Computed values

crystal & space group & method & volume [Å³/atom] & expt. \\
\hline
Pb2ZrTiO6 & I4mm & MACE-MPA-0 (machine-learned potential) & 14 & - \\
intermetallic RuPt & P4/mmm & SCAN & 14 & - \\
MnCrGe2 & Fm-3m & MACE-MPA-0 (machine-learned potential) & 14 & - \\
trigonal Te & P3121 & PET-OMat-S+D3(BJ) (machine-learned potential) & 33 & volume = 34.00 Å³/atom (diffraction) \\